Simulation summary

Calculations on monoclinic Rb₂TeO₂F₄ (C2/m) with r2SCAN+D4 yield a static ε_r of 6.1.
Calculations on rhombohedral RbNbO₃ (rubidium niobate) (R3m) (lattice parameters set to KNbO₃ values) with PBEsol yield a static ε_r of 46.2. In experiments on unstrained RbNbO3 (Amm2), the static permittivity is 76 (powder, 200 K, dielectric measurement).
Calculations on Cd2AlNO2 (Cmc21) with PBEsol (remark: doubtful) yield a static ε_r of 11.0.
With PBEsol, we obtain for BeZnTe2 (P-4m2) a static ε_r of 10.1.
Calculations on cubic MgBe₃Te₄ (P4̄3m) with r²SCAN yield a static ε_r of 8.4.
Calculations on rhombohedral BaBi₂ZrO₆ (R3̄) (at a pressure of 1.5 GPa) with PBEsol yield a static ε_r of 47.2.
Calculations on Na2BaSrBi2 (P-4m2) with N12 (remark: doubtful) yield a static ε_r of 12.9.
With r²SCAN, we obtain for triclinic NaLi₃Sn₂O₆ (P1) a static ε_r of 8.0.
Calculations on cubic YGaF₆ (Fm3̄m) (+2% (001) biaxial strain) with r²SCAN yield a static ε_r of 6.0.
Calculations on hexagonal KAlPH (P6₃mc) with PBEsol yield a static ε_r of 8.4.
With r²SCAN, we obtain for monoclinic Cs₃LaLu₂S₆ (Cm) a static ε_r of 12.0.
With PBEsol, we obtain for tetragonal SiPtO₄ (I4₁md) (remark: doubtful) a static ε_r of 13.8.
With r²SCAN, we obtain for monoclinic Be₂Cd₃SeS₄ (Cm) a static ε_r of 9.2.
Calculations on orthorhombic Cs₂TeS₂ (Cmc2₁) with PBEsol (remark: doubtful) yield a static ε_r of 10.4.
Calculations on monoclinic Lu₂BiSbO₈ (C2) with PBEsol (remark: doubtful) yield a static ε_r of 18.7.
With r2SCAN+D3(BJ)-ATM, we obtain for orthorhombic In₃AlP₃As (Amm2) ((010)-plane biaxial strain: +2.4%, cell clamped out of plane) (remark: doubtful) a static ε_r of 12.7.
With PBEsol, we obtain for cubic ScCl₃ (scandium chloride) (Pm3̄m) a static ε_r of 19.8.
Calculations on ScBiSbInO6 (R3) (at 6 GPa) with r²SCAN yield a static ε_r of 23.8.
Calculations on rhombohedral MgCd₂ZnTe₄ (R3m) with r²SCAN yield a static ε_r of 9.9.
With r²SCAN, we obtain for LaLuCu2O2Se2 (P4mm) (-0.8% uniaxial strain along [100]) a static ε_r of 20.5.
Calculations on cubic Li₃SbS₄ (lithium thioantimonate) (P4̄3m) (+0.5% (001) biaxial strain) with PBEsol (remark: doubtful) yield a static ε_r of 7.1.
Calculations on orthorhombic CsRbO₂ (C222₁) with PBEsol yield a static ε_r of 8.1.
Calculations on wurtzite beryllium oxide (ε_[11̄00] = +1%, uniaxial) with SG4 yield a static ε_r of 7.2. In the lab, unstrained BeO (P63mc) shows a static permittivity of 6.6 (microwave).
With r²SCAN, we obtain for SrCa2O3 (P-3m1) (at 12 GPa) a static ε_r of 12.3.
Calculations on tetragonal KTaF₆ (potassium hexafluorotantalate) (P4₂/mcm) with PBEsol yield a static ε_r of 8.3.
With PBEsol, we obtain for cubic Sr₆HfO₈ (Fm3̄m) a static ε_r of 14.8.
With GAM, we obtain for AgAlO2 (P63/mmc) a static ε_r of 11.1.
With PBEsol, we obtain for monoclinic ZnSiO₃ (zinc metasilicate) (C2/m) a static ε_r of 14.1.
Calculations on CaCdAsH (P63mc) (+1.5% uniaxial strain along [11-20]) with GAM (remark: doubtful) yield a static ε_r of 24.3.
Calculations on cubic CaY₂O₄ (Fd3̄m) with PBEsol yield a static ε_r of 13.5.
Calculations on MgBe2Se2S (Cc) with PBEsol yield a static ε_r of 7.9.
Calculations on tetragonal Be₂CdZn₂Te₅ (I4̄m2) with r²SCAN yield a static ε_r of 9.8.